{"formula": "H4Hg2N2BrCl", "sg": "Pmm2", "xc": "SG4", "effective mass of electrons [m_e]": 0.55}
{"formula": "GaIn2P3", "sg": "R3, no. 146", "case": "neutral P antisite on the Ga site (site 2 of 2), cell size N_atoms = 24", "xc": "PBEsol+D3(BJ)", "calculated maximum bandgap in the neighbourhood of the Fermi energy [eV]": 0.215, "calculated electronic gap between occupied and empty levels [eV]": 0.215}
{"formula": "SrPt2CuSi2", "case": "(10-10) film, about 11 Å thick (on the ordered crystal's own axes), with Ni for the outermost Pt", "xc": "HSE12", "remark": "doubtful", "DOS within ~0.2 eV of E_F [states/eV per atom]": 0.242}
{"formula": "AlAgAu4Mg2", "sg": "R-3m, no. 166", "case": "neutral Mg vacancy, 32-atom cell, μ_i = μ_i(pure element)", "xc": "PET-OMAD-S (machine-learned potential)", "E_f [eV]": 1.60}
{"formula": "Pd4Sr2P3", "sg": "I-4m2, no. 119", "case": "(100) surface, t_film = 4.2 Å", "xc": "HSE06", "remark": "doubtful: it includes the strain energy of another functional's geometry", "surface energy γ [J/m^2]": 1.12}
{"formula": "Ta3HfC2", "sg": "P63/mmc, no. 194", "case": "neutral Ta vacancy (6-fold site), 48-atom cell, μ_i = μ_i(pure element)", "xc": "r2SCAN", "E_f [eV]": 4.81}
{"formula": "Al16Ru7Ti6", "sg": "Fm-3m, no. 225", "case": "neutral Ru vacancy (site 2 of 2), cell size N_atoms = 29", "xc": "PBEsol", "DOS within ~0.4 eV of E_F [states/eV per atom]": 0.712}
{"formula": "CaIrSn3", "sg": "I4mm", "case": "(100) surface, 7.1 Å film", "xc": "r²SCAN+SOC", "remark": "doubtful: the cells may differ in a second way, such as a distortion that only some of them made, so their differences needn't come from the stated change", "DOS within ~0.2 eV of E_F [states/eV per atom]": 0.555}
{"formula": "BaGaGe", "sg": "P-6m2", "xc": "HISS+SOC", "average volume per atom [Å³/atom]": 27.5}
{"formula": "Cu16AgLi", "sg": "C2/m, no. 12", "xc": "GFN1-xTB (tight binding)", "average volume per atom [Å³/atom]": 14.2}
{"formula": "MoWSiGe3", "sg": "Cm, no. 8", "case": "(010) surface, t_film = 6.5 Å", "xc": "HSE06", "calculated E_g [eV]": 0.00}
{"formula": "Hg3Pb3SeTe2S3", "sg": "Cm, no. 8", "xc": "PBEsol", "average volume per atom [Å³/atom]": 29.5}
{"formula": "Zn5SSe3Te", "sg": "R3m, no. 160", "xc": "Stillinger-Weber (force field)", "frequency of the lowest Γ-point optical mode (negative values denote imaginary frequencies) [cm^-1]": 42.92}
{"formula": "PtVSe4", "case": "ultrathin sheet", "xc": "PBEsol", "remark": "doubtful", "work function [eV]": 4.62}
{"formula": "Pt2GeSi2", "sg": "P-1", "case": "neutral Pt vacancy (9-fold site), 30-atom cell, from the pure elements", "xc": "optB88-vdW", "remark": "doubtful: it includes the strain energy of another functional's geometry", "E_f [eV]": 1.88}
{"formula": "AuNb3", "sg": "Pm-3n, no. 223", "xc": "OFR2", "calculated E_g [eV]": 0.00, "measured": "band gap 0 eV (a metal, no gap)"}
{"formula": "Al3Ru6NbTi2", "sg": "P-3m1, no. 164", "xc": "PET-MAD-S 1.6 (machine-learned potential)", "average volume per atom [Å³/atom]": 14.1}
{"formula": "AlPtNb6", "sg": "Pm-3, no. 200", "case": "neutral Pt antisite on the Nb site, cell size N_atoms = 32", "xc": "r²SCAN-L", "DOS within ~0.4 eV of E_F [states/eV per atom]": 1.061}
{"formula": "CrCuBaTe3", "sg": "P21/m, no. 11", "xc": "SevenNet-0 (machine-learned potential)", "average volume per atom [Å³/atom]": 28.8}
{"formula": "Cu3Ni4Ti", "sg": "Fmmm, no. 69", "case": "Ta-on-Ti substitution, 1 out of 4", "xc": "PBEsol", "ΔE_sub [eV]": 0.47}
{"formula": "Zn4Mg6Ba", "sg": "P-6m2, no. 187", "case": "neutral Zn vacancy (9-fold site), cell size N_atoms = 33", "xc": "HISS", "DOS within ~0.4 eV of E_F [states/eV per atom]": 0.354}
{"formula": "double perovskite strontium yttrium tantalate", "xc": "PBEsol", "formation energy per atom [eV atom⁻¹]": -3.26}
{"formula": "BaPb4TeS4", "sg": "Imm2", "xc": "HSE06", "formation energy per atom [eV atom⁻¹]": -0.85}
{"formula": "In4AuNi", "sg": "P4/mmm, no. 123", "case": "(101) surface, t_film = 7.3 Å", "xc": "r²SCAN+rVV10", "work function [eV]": 4.27}
{"formula": "AgIrSc2", "sg": "Fm-3m, no. 225", "case": "(110) surface, t_film = 9.3 Å", "xc": "r2SCAN", "DOS within ~0.2 eV of E_F [states/eV per atom]": 0.645}
{"formula": "InZn3Pt4Mg4", "sg": "P-43m, no. 215", "xc": "HISS", "calculated E_g [eV]": 0.00}
{"formula": "GaSc3O", "sg": "Pm-3m, no. 221", "xc": "vdW-DF2", "DOS within ~0.4 eV of E_F [states/eV per atom]": 0.667}
{"formula": "Pt4Rh", "sg": "R-3m, no. 166", "case": "(10-11) surface, t_film = 7.1 Å", "xc": "HSE06", "calculated E_g [eV]": 0.00}
{"formula": "Zn2Co2Cr", "sg": "I4/mmm, no. 139", "case": "neutral H interstitial, cell size N_atoms = 25", "xc": "HISS", "DOS within ~0.4 eV of E_F [states/eV per atom]": 0.365}
{"formula": "VO2", "sg": "Cmcm", "case": "(010) surface, 10.4 Å film", "xc": "HSEsol", "remark": "doubtful: this k-mesh is coarse for a metal", "CBM depth below vacuum [eV]": 3.21}
{"formula": "HgIn9Ti4", "sg": "Pm, no. 6", "case": "pair in the far arrangement", "xc": "optPBE-vdW", "remark": "doubtful: it includes the strain energy of another functional's geometry", "E(pair) − E(isolated defects) [eV]": -0.005}
{"formula": "PtIrZr4", "sg": "P4/mcc, no. 124", "case": "(101) surface, t_film = 4.2 Å", "xc": "SG4", "work function [eV]": 3.45}